Within WC, InLiO (Pmmm) (at 9 GPa) is found to have a volume of 12 Å³/atom. tin (Imma) was studied in PBE+SOC, where its volume equals 28 Å³/atom. In experiments on Sn (I41/amd), the volume is 27.05 Å³/atom (diffraction). Within rigid-ion Morse (force field), Ba2ZrTiO6 (P4mm) (-3% biaxial strain in the (110) plane) (remark: doubtful) is found to have a volume of 13 Å³/atom. ordered Cd0.5Mg0.5Te (P3m1) was studied in MACE-MPA-0+D3(BJ) (machine-learned potential), where its volume equals 34 Å³/atom. Within PBEsol, Ca2ZrPtO6 (C2/m) is found to have a volume of 12 Å³/atom. Within r2SCAN, In2AsSb (P3m1) is found to have a volume of 32 Å³/atom. Within PET-OMAD-S (machine-learned potential), Sn7Si (P-43m) is found to have a volume of 33 Å³/atom. AgNO3 (R3c) (+2% uniaxial strain along [0001]) was studied in PBEsol, where its volume equals 13 Å³/atom. As measured, unstrained AgNO3 (Pbca) has a volume of 12.97 Å³/atom (diffraction). Within PBE, ZnGeN2 (R3m) (at 12 GPa) is found to have a volume of 11 Å³/atom. Experimentally, ZnGeN2 (Pna21) at ambient pressure has a volume of 11.40 Å³/atom (diffraction). Within optB86b-vdW, TiNbCo6 (P-6m2) (remark: doubtful) is found to have a volume of 11 Å³/atom. Within PBEsol, merenskyite (palladium ditelluride) (at 2 GPa) is found to have a volume of 24 Å³/atom. Experimentally, PdTe2 (P-3m1) at ambient pressure has a volume of 23.90 Å³/atom (113 K, diffraction). HgZn2SeTe2 (P3m1) (at 2 GPa) was studied in revPBE, where its volume equals 29 Å³/atom. Within PBE+D3(BJ), In6AlAs4Sb3 (Imm2) is found to have a volume of 31 Å³/atom. AlIn5SbAs5 (Pm) was studied in PBEsol, where its volume equals 28 Å³/atom. Within PBEsol, HfZrTi2Si4 (Pmmm) (at 12 GPa) is found to have a volume of 15 Å³/atom. K3Li3PAs (R3m) (+0.8% biaxial strain in the (0001) plane) was studied in PET-MAD-S 1.6 (machine-learned potential), where its volume equals 28 Å³/atom. CoNi3Ge4 (Pm) (-3.6% biaxial strain in the (001) plane) was studied in PET-OMat-S (machine-learned potential), where its volume equals 13 Å³/atom. Within rev-vdW-DF2, thiogallate-type cadmium thioaluminate (+2% biaxial strain in the (110) plane) is found to have a volume of 23 Å³/atom. In the lab, unstrained CdAl2S4 (I-4) shows a volume of 22.82 Å³/atom (diffraction). cadmoindite (cadmium indium sulfide) was studied in PBEsol, where its volume equals 23 Å³/atom. As measured, it has a volume of 22.48 Å³/atom (diffraction). Within PBE+D3(BJ), Cd3Hg2S2Te3 (Cm) (-1.5% biaxial strain in the (001) plane) is found to have a volume of 31 Å³/atom. Within MACE-MPA-0+D3(BJ) (machine-learned potential), MnBi2Se2Te2 (R3m) (+1% biaxial strain in the (0001) plane) is found to have a volume of 28 Å³/atom. Within r2SCAN, omega-phase titanium is found to have a volume of 17 Å³/atom. When Ti (P63/mmc) is measured, the volume is 17.66 Å³/atom (diffraction). ZrAgTeSe (R3m) (at 8 GPa) was studied in PET-OMat-S (machine-learned potential), where its volume equals 22 Å³/atom. Within PBE, RuPt2Te6 (C2/m) is found to have a volume of 25 Å³/atom.